Within r2SCAN+D3(BJ), 1T-SnSe2 [P-3m1] (at 3 GPa) is found to have a unit-cell edge length a of 3.783 Å, a cell length c of 5.872 Å, a volumetric mass density of 6.314 g/cc, an average nearest-neighbor distance of 2.691 Å and a mean distance between the tin site and the 6 closest atoms of 2.691 Å. Experimentally, SnSe2 (P-3m1) at ambient pressure has a = 3.811, c = 6.137 Å (powder X-ray diffraction). Experimentally, SnSe2 (trigonal, P-3m1) at ambient pressure has a density of 6.01 g/cm³.
Within DFT-PBE, Co3PdGeSi3 [R3] (-3.6% axial strain in the [0001] direction) is found to have a unit-cell edge length a of 6.523 Å, a cell length c of 7.797 Å, a volumetric mass density of 7.630 g/cc, an average nearest-neighbor distance of 2.352 Å, a minimum first-shell distance around Si of 2.332 Å and a longest Si bond length in the first coordination shell of 2.977 Å.